{"compound": "HfV", "space_group": "P-6m2", "method": "AM05", "average DOS within approximately ±0.2 eV of the Fermi level [states/eV per atom]": 1.426, "avg. Fermi velocity vF [10⁵ m/s]": 2.380, "DOS spin polarization near EF [%]": 44.53, "maximum atom-resolved spin moment [μ_B]": 0.947}
{"compound": "cubic double perovskite MoMnSr2O6", "experiment": "MoMnSr2O6 (P21/c): ordered moment = 4.17 μB (for Mn, 1.8 K, neutron powder diffraction)", "method": "LAK", "average DOS within approximately ±0.2 eV of the Fermi level [states/eV per atom]": 0.326, "DOS spin polarization near EF [%]": 6.96, "maximum atom-resolved spin moment [μ_B]": 4.073}
{"compound": "Sr2CoTeO6", "space_group": "I4/m", "experiment": "Sr2CoTeO6 (P21/c): ordered moment = 2.25 μB (for Co, 4 K, neutron powder diffraction)", "method": "DFT (PBEsol)", "average DOS within approximately ±0.2 eV of the Fermi level [states/eV per atom]": 0.581, "DOS spin polarization near EF [%]": -99.81, "maximum atom-resolved spin moment [μ_B]": 2.411}
{"compound": "CsCl-type CuZr", "experiment": "CuZr (amorphous): shear modulus = 28.7 GPa (ultrasonic velocity), Young's modulus = 84 GPa (metallic glass, compression test)", "method": "DFT (PBEsol)", "average DOS within approximately ±0.2 eV of the Fermi level [states/eV per atom]": 1.352, "avg. Fermi velocity vF [10⁵ m/s]": 3.041, "shear modulus (VRH average) [GPa]": 29.01, "polycrystalline Young's modulus (Hill) [GPa]": 81.00, "C11 [GPa]": 147.3, "C12 [GPa]": 120.7}